formula  symmetry  method  remark  net magnetic moment μ [μB/atom]  observed
ordered RbW1.5Mo1.5S3  P-6, no. 174  r2SCAN  -  0.00  -
Na2ThF6  P-62m, no. 189  HSE06  -  0.00  -
Ba3CoTa2O9  P-3m1, no. 164  r2SCAN+U  the magnetic order is undecided  0.00  saturation moment per atom 0.1033 μB (hexagonal (trigonal) triple perovskite, powder, 2.1 K, magnetisation isotherm)
CaCo3Si2  Imma, no. 74  r2SCAN  -  0.00  -
BaLa2W2O3N4  I4/mmm, no. 139  r2SCAN+rVV10  -  0.00  -
Fe2O3  P6/mmm, no. 191  PBE  -  0.20  Fe2O3 (γ, Fd-3m): saturation moment per atom 0.46 μB (extrapolated to 0 K)
Lu2Ag2Al  P4/mbm, no. 127  r2SCAN  -  0.00  -
Na2LiBN2  P42/mnm, no. 136  PBE  -  0.00  -